Computed values

We ran DFT-LDA on monoclinic Pt2FeNi2Si2 (C2/m, no. 12) (FM configuration) and found that its average volume per atom is 12.0 A^3/atom.
We ran DFT (r2SCAN) on rhombohedral NpIr2 (R-3m, no. 166) and found that its formation energy per atom is -0.74 eV atom⁻¹.
We ran DFT (PBEsol) on tetragonal LaMn2GeSi (I4mm, no. 107) (non-spin-polarized) and found that its average volume per atom is 16.6 A^3/atom.
When InGa5B2P8 (R3m) (on the lattice of InGa5B2As8) is calculated with DFT (r2SCAN), the mean NN distance is 2.310 Å and the P-site bond distance averaged over the first neighbor shell is 2.396 Å.
We ran SCAN+rVV10 on tetragonal YLu5Ru4Ni2 (I4/mmm, no. 139) (under an applied pressure of 4.5 GPa) and found that its near-Fermi-level density of states (DOS, window half-width ≈ 0.4 eV) is 0.462 states/eV per atom.
When RuPt (P4/mmm) is calculated with hybrid DFT (HSE06), the average volume per atom is 14.2 A^3/atom.
When orthorhombic In4NAs3 (Pmm2, no. 25) (+1.5% (001) biaxial strain, out-of-plane dimension fixed) is calculated with SevenNet-0 (machine-learned potential), the energy relative to the unstrained structure is 3.836 meV per atom and the mean in-plane stress σ∥ (positive = tensile) is 1.547 GPa.
We ran DFT (r2SCAN) on tetragonal Fe6TlSn (P4/mmm, no. 123) (remark: doubtful: it includes the strain energy of another functional's geometry) and found that its formation energy per atom is 0.30 eV atom⁻¹.
We ran hybrid DFT (HSE06) on rhombohedral Mg2RhAl3 (R-3m, no. 166) and found that its average volume per atom is 16.7 A^3/atom.
We ran DFT-LDA on hexagonal Al4SiC4 (-1% equibiaxial strain in (0001)) and found that its theoretical Eg (direct) is 1.819 eV. As measured, unstrained Al4SiC4 (hexagonal wurtzite-type Al4SiC4, P63mc) has a smallest direct gap of 3.2 eV (phase modulated spectroscopic ellipsometry).
We ran hybrid DFT (HSE06) on orthorhombic Pt3Fe2Ni2 (Imm2, no. 44) (under an applied pressure of 15 GPa) and found that its theoretical energy gap is 0.00 eV.
We ran PET-OMat-S (machine-learned potential) on orthorhombic FeCo2B (Pnma, no. 62) (+1.2% equibiaxial strain in (010)) and found that its average volume per atom is 9.7 A^3/atom.
We ran rVV10 on triclinic C7H10N2O2 (P-1, no. 2) (remark: without LO-TO splitting) and found that its top zone-centre optical mode is 3180 cm-1.
When rhombohedral In3Ga4P6As (R3m, no. 160) (+3% equibiaxial strain in (0001)) is calculated with GFN1-xTB (tight binding), the average volume per atom is 24.9 A^3/atom.
We ran PET-MAD-S 1.6 (machine-learned potential) on Fr2PdF5 (P4/mmm) and found that its average volume per atom is 22.0 A^3/atom.
We ran HLE17 on orthorhombic In2AlSb3 (Fmmm, no. 69) (remark: doubtful: the cells may differ in a second way, such as a distortion that only some of them made, so their differences needn't come from the stated change) and found that its near-Fermi-level density of states (DOS, window half-width ≈ 0.4 eV) is 0.566 states/eV per atom.